| crystal | symmetry | system | theory | remark | result | experimental value |
|---|---|---|---|---|---|---|
| In2AlGaMg2O8 | Pm | +2% uniaxial strain along [001] | DFT-PBE | - | volume 11.9 Å³/atom | - |
| tetradymite-type Sb2SeTe2 | - | +1.6% biaxial strain in the (0001) plane, other dimensions held | PBE+D3(BJ) | without LO-TO splitting | highest zone-center phonon frequency 174 cm-1 | unstrained Sb2SeTe2 (rhombohedral tetradymite-type, R-3m): highest zone-centre phonon 168 cm⁻¹ (300 K, polarised micro-Raman) |